SnSO4 (Pnma): theory against experiment

Formation energy. Calculations give -1.456 eV/atom with DFT-PBEsol, -1.464 eV/atom with DFT-r2SCAN, -1.534 eV/atom with rev-vdW-DF2, -1.471 eV/atom with HSEsol, -1.397 eV/atom with DFT-HSE06, -1.55 eV/atom with MACE-MPA-0 (machine-learned potential) and -1.516 eV/atom with r2SCAN+rVV10. Experiment gives -887 kJ/mol, or -1.532 eV/atom (formation enthalpy, 298.15 K) and -887 kJ/mol, or -1.53 eV/atom (formation enthalpy).

Volume. Calculations give 13.81 Å³/atom with r2SCAN+rVV10, 12.46 Å³/atom with DFT (LDA), 13.85 Å³/atom with rVV10, 15.66 Å³/atom with MACE-MPA-0 (machine-learned potential), 13.69 Å³/atom with rev-vdW-DF2, 16.36 Å³/atom with DFT-HSE06, 14.89 Å³/atom with DFT-r2SCAN, 15.05 Å³/atom with HSEsol and 13.89 Å³/atom with DFT-PBEsol. Measurements give 13.87 Å³/atom (diffraction).

Density. Calculations give 4.292 g/cm³ with rVV10, 3.95 g/cm³ with HSEsol, 3.63 g/cm³ with DFT-HSE06, 4.342 g/cm³ with rev-vdW-DF2, 4.31 g/cm³ with r2SCAN+rVV10, 3.99 g/cm³ with DFT-r2SCAN and 4.279 g/cm³ with DFT-PBEsol. Measurements give 4.15 g/cm³ and 4.2 g/cm³.